First-principles data

Task: estimate the r2SCAN meta-GGA result for LiZn2GaO4 (space group I-42m, tetragonal).
Answer: V/N 11.3 Å^3/atom

Q: What does r2SCAN+rVV10 give for 1T-hafnium(IV) sulfide?
A: The interlayer sliding barrier is 2.25 meV/Å² and the interlayer sliding barrier (at the harder gap if there are two) is 2.25 meV/Å².

Q: What does r2SCAN meta-GGA give for TlCaF3 (space group R3c, rhombohedral)?
A: The V/N is 17.5 Å^3/atom.

Task: estimate the r2SCAN meta-GGA result for the Ba2PtAg(102) surface (space group P21/m, monoclinic).
Answer: surface energy 0.44 J/m^2

Task: estimate the DFT (PBE) result for Th3In (space group Pm-3m, cubic).
Answer: crystallographic density Dx 11.05 g/cc, cohesion energy 5.46 eV/atom and DOS(EF) 1.09 per eV per atom

Task: estimate the HSE06 hybrid DFT result for CdCl2 (space group R-3m).
Answer: computed VBM–CBM gap 4.93 eV
As measured, CdCl2 (R-3m) has a band gap of 6.4 eV (single crystal, near-normal-incidence reflectance).

Task: estimate the r2SCAN meta-GGA result for YZrSb (space group I4/mmm, tetragonal).
Answer: computed VBM–CBM gap 0.00 eV

Task: estimate the HSE06 hybrid DFT result for samarium sesquioxide (space group Cmc21, orthorhombic) (remark: 4f levels left out).
Answer: computed Eg^dir 4.71 eV
In experiments on Sm2O3 (cubic, Ia-3), the band gap is 5.0 eV.

Q: What does r2SCAN+U give for Na2MnTeO6 (space group R3, rhombohedral)?
A: The crystallographic density Dx is 4.50 g/cc and the decomposition energy (negative if stable) is 8 meV per atom.

Task: estimate the r2SCAN+rVV10 result for olivine LiInGeO4.
Answer: V/N 11.5 Å^3/atom

Task: estimate the r2SCAN meta-GGA result for Pb3O2Se (space group Cm, monoclinic).
Answer: V/N 27.6 Å^3/atom

Task: estimate the VASP (RPBE) result for platinum on palladium on ruthenium (0001) at a temperature of 110 °C.
Answer: mean d-band energy -2.08 eV, lowest energy of exchange with the subsurface layer -0.05 eV, νM–CO (atop) 479 cm^-1, desorption temp. 364 K and surface coverage of adsorbed CO 0.25 ML